First-principles data

crystal  space group  theory  result  expt.
2H-SnS2  P-3m1  GW (G0W0@PBE)  computed smallest direct gap 2.425 eV  smallest direct gap 2.88 eV (optical measurement)
Nb  Im-3m  r²SCAN  DOS within ~0.2 eV of EF 1.457 states/eV per atom; mean carrier speed at the Fermi energy 5.834 10⁵ m/s  -
CuAlTe2  R-3m  SevenNet-l3i5 (machine-learned potential)  C11 43.92 GPa; C12 22.88 GPa; C13 27.11 GPa; C33 149.2 GPa; C44 1.62 GPa  -
Mg2ZnO3  P-3m1  PBE  computed smallest direct gap 3.132 eV  -